{"compound": "GeScSb3S7", "space_group": "P3m1, trigonal", "system": "-3% strain along [0001], no Poisson relaxation", "method": "HSE", "calculated E_gap [eV]": 0.86}
{"compound": "Ga3PAs2", "space_group": "Cc, monoclinic", "method": "GGA-PBE", "mass per unit volume [g/cc]": 4.757, "mean nearest-neighbor separation [Å]": 2.422, "lattice constant a [Å]": 6.934, "unit-cell parameter b [Å]": 12.01, "lattice constant c [Å]": 6.932, "lattice angle β of the conventional cell [degrees]": 109.4}
{"compound": "CuPt-ordered Ga2SbAs", "method": "GGA-PBEsol", "remark": "doubtful", "density of electronic states g(E) within roughly 0.2 eV on either side of the Fermi level [states/eV per atom]": 0.027}
{"compound": "InGa4Bi5", "space_group": "R3m", "method": "GGA-PBE", "ΔH_f [eV/atom]": 0.02}
{"compound": "C15 SrPd2", "method": "PET-OMAD-S (machine-learned potential)", "volume per atom [Å³/atom]": 19.6, "experimental value": "volume 19.97 Å³/atom (diffraction)"}
{"compound": "rutile TiO2", "space_group": "P42/mnm", "system": "+2.4% biaxial strain in the (100) plane", "method": "GGA-PBE", "total energy per atom referenced to zero strain [meV/atom]": 11.97, "average in-plane normal stress (+ tensile, − compressive) [GPa]": 7.527}
{"compound": "Bi2S3 (bismuth trisulfide)", "system": "freestanding sheet, in-plane ε_xx = ε_yy = +2%", "method": "GGA-PBEsol", "E_vac − E_VBM [eV]": 6.45}
{"compound": "WS2 (tungsten disulphide)", "system": "freestanding sheet, uniaxial strain ε_yy = +0.75%, y in-plane and ⊥ shortest lattice vector", "method": "GGA-PBEsol", "total energy per atom referenced to zero strain [meV/atom]": 0.853, "in-plane uniaxial stress (+ tensile, − compressive) [N/m]": 1.157}
{"compound": "Fe2PtPd", "space_group": "Pmm2, orthorhombic", "system": "FM state", "method": "GGA-PBE", "calculated E_gap [eV]": 0.00}
{"compound": "SrHfH6", "space_group": "C2/m", "method": "PET-MAD-S 1.6 (machine-learned potential)", "volume per atom [Å³/atom]": 9.0}
{"compound": "Nb5CN4", "space_group": "R-3m", "system": "at 5 GPa", "method": "r²SCAN", "lattice constant a [Å]": 3.120, "lattice constant c [Å]": 38.07, "mass per unit volume [g/cc]": 8.264, "mean nearest-neighbor separation [Å]": 2.186, "shortest N nearest-neighbour distance [Å]": 2.183, "maximum first-shell N–neighbour separation r_max [Å]": 2.266}
{"compound": "ZrGeSiO6", "space_group": "P2, monoclinic", "method": "r²SCAN0", "calculated smallest valence-to-conduction band gap at the same k-point [eV]": 7.298}